Computed values

Within PET-OMAD-S (machine-learned potential), Y$_{3}$La$_{5}$Sb$_{8}$ (space group R$\bar{3}$m) (+2.25% biaxial strain in the (0001) plane) is found to have a volume per atom of 32.3 Å^3/atom.
Within r2SCAN, In$_{2}$CuNi$_{2}$Pd (space group Cmmm) is found to have a volume per atom of 17.0 Å^3/atom.
A two-dimensional crystal of CrCoS$_{2}$Br$_{2}$ (+2% uniaxial strain along a shortest lattice vector, other dimensions held) was studied in PBEsol, where its ⟨d$_{NN}$⟩ equals 2.317 Å, its thickness t measured between outermost atomic centres equals 5.689 Å, its minimum first-shell coordination distance d$_{min}$ of S equals 2.206 Å and its largest S–ligand distance in the first coordination shell equals 2.393 Å.
Within PET-OMat-S (machine-learned potential), Zn$_{4}$CuRu$_{3}$ (space group Cmcm) is found to have a bulk elastic modulus of 158 GPa.
Within PET-OMAD-S (machine-learned potential), AuNb$_{4}$ (space group Fmmm) (remark: without LO-TO splitting) is found to have a highest optical phonon frequency at Γ of 200 cm-1.
Al$_{4}$AuCuY$_{6}$ (space group I4/mmm) was studied in PBEsol, where its C$_{33}$ equals 85.10 GPa, its C$_{44}$ equals 54.88 GPa, its Poisson's ratio from the Hill-averaged bulk and shear moduli equals 0.308, its longitudinal sound velocity v$_{l}$ (polycrystalline) equals 4.509 km/s, its aggregate shear-wave velocity V$_{S}$ equals 2.376 km/s and its θ$_{D}$ from the mean sound velocity equals 280.7 K.
Within SCAN, bcc Sn (space group Im-3m) (at 4.5 GPa) is found to have a D(E) averaged from about 0.2 eV below to about 0.2 eV above E$_{F}$ of 0.507 states/eV per atom and an average band velocity magnitude at E$_{F}$ of 16.54 10⁵ m/s.
Within PBEsol+SOC, PrSeCl (space group P4/nmm) (on the lattice of PrTeCl) is found to have a calculated band gap of 0.00 eV.
Within r2SCAN, Al4B3P3As4 (space group R3m) (+0.75% uniaxial strain along [0001]) is found to have a mean transverse strain ε$_{trans}$ of -0.150 %.
Tl2AsBi (space group I-42d) (+2.4% biaxial strain in the (110) plane) was studied in SG4, where its calculated band gap equals 0.00 eV.
C$_{6}$H$_{12}$Se$_{2}$ (space group P$\bar{1}$) was studied in LDA (remark: doubtful: it includes the strain energy of another functional's geometry), where its formation energy per atom equals -0.09 eV atom⁻¹.
Re$_{2}$Mo$_{2}$S$_{5}$Te$_{3}$ (space group P3m1) was studied in optB88-vdW, where its D(E) averaged from about 0.4 eV below to about 0.4 eV above E$_{F}$ equals 0.447 states/eV per atom.
Within HSE06, CuAu-type NiPt is found to have a D(E) averaged from about 0.4 eV below to about 0.4 eV above E$_{F}$ of 0.340 states/eV per atom, a spin polarization near E$_{F}$ of -38.70 % and a highest spin magnetic moment among all atomic sites of 1.223 μ_B. Experiment gives Ni0.5Pt0.5 (alloy, Fm-3m) an ordered moment of 0.28 μB (for Ni, magnetic diffuse neutron scattering).
Within HSE06, InAg$_{3}$P$_{2}$O$_{8}$ (space group C2/m) (+3% biaxial strain in the (001) plane) is found to have a volume per atom of 13.0 Å^3/atom.
Within PET-MAD-S 1.6+D3(BJ) (machine-learned potential), AgYF4 (space group P4/mmm) is found to have a bulk elastic modulus of 90 GPa.
Co$_{3}$PtNbTa (space group R3m) was studied in LDA (remark: doubtful: it includes the strain energy of another functional's geometry), where its formation energy per atom equals -0.29 eV atom⁻¹.
Within rVV10, C$_{7}$H$_{4}$Cl$_{2}$Se (space group P2$_{1}$/m) is found to have a harmonic mean of the directional hole effective masses of 4.119 m0, a modulus of rigidity (Hill average) of 3.29 GPa, a VRH Young's modulus of 9.13 GPa and a Poisson's ratio from the Hill-averaged bulk and shear moduli of 0.388.
W$_{2}$SnO$_{8}$ (space group P$\bar{3}$m1) was studied in SOGGA (remark: doubtful: it includes the strain energy of another functional's geometry), where its formation energy per atom equals -1.90 eV atom⁻¹.
Within EAM (force field), Cu$_{4}$AgCo$_{3}$ (space group Cm) is found to have a modulus of rigidity (Hill average) of 37.30 GPa, a VRH Young's modulus of 102.1 GPa, a Poisson's ratio from the Hill-averaged bulk and shear moduli of 0.369, a longitudinal sound velocity v$_{l}$ (polycrystalline) of 4.468 km/s, an aggregate shear-wave velocity V$_{S}$ of 2.035 km/s and a θ$_{D}$ from the mean sound velocity of 294.9 K.
keatite (silica) (space group P4$_{3}$2$_{1}$2) (-1.5% uniaxial strain along [001]) was studied in PBEsol, where its effective mass of electrons equals 0.53 m0. In the lab, SiO2 (amorphous) shows an electron mass of 0.5 m_e (film, tunnelling effective mass, thermally grown thin oxide, Fowler-Nordheim tunnelling).
LuI$_{3}$O$_{9}$ (space group P2$_{1}$/c) was studied in PBEsol, where its volume per atom equals 14.3 Å^3/atom.
Ti$_{3}$SrBa$_{2}$O$_{9}$ (space group Cm) was studied in PBE0, where its calculated min. direct gap equals 4.496 eV.
Within r2SCAN, ZrMgS$_{2}$ (space group P6$_{3}$/mmc) is found to have a C$_{13}$ of 68.13 GPa, a C$_{33}$ of 216.3 GPa, a C$_{44}$ of 75.70 GPa, a Poisson's ratio from the Hill-averaged bulk and shear moduli of 0.233, a longitudinal sound velocity v$_{l}$ (polycrystalline) of 6.936 km/s and an aggregate shear-wave velocity V$_{S}$ of 4.090 km/s.
Within r2SCAN, Al$_{5}$Ga$_{2}$As$_{7}$ (space group R3m) is found to have a harmonic mean of the directional hole effective masses of 0.249 m0.